TiNbC2 (space group #123) | PET-OMat-S (machine-learned potential) | modulus of rigidity (Hill average): 173.2 GPa | VRH-averaged elastic modulus E: 427.5 GPa | C11: 496.1 GPa | C12: 180.4 GPa | C13: 124.6 GPa | C33: 561.3 GPa
rock-salt InP (space group Fm-3m) | DFT (PBE) | N(E) within ~0.2 eV of EF: 0.523 states/eV per atom | mean Fermi velocity ⟨vF⟩: 7.259 10⁵ m/s
MgLa6In (space group #123) | PET-OMAD-S (machine-learned potential) | formation energy: -0.25 eV atom⁻¹
Be (space group #194), at 16 GPa | DFT (PBE) | calculated Eg: 0.00 eV [measured: Be (P63/mmc) at ambient pressure: band gap = 0 eV (a metal, no gap)]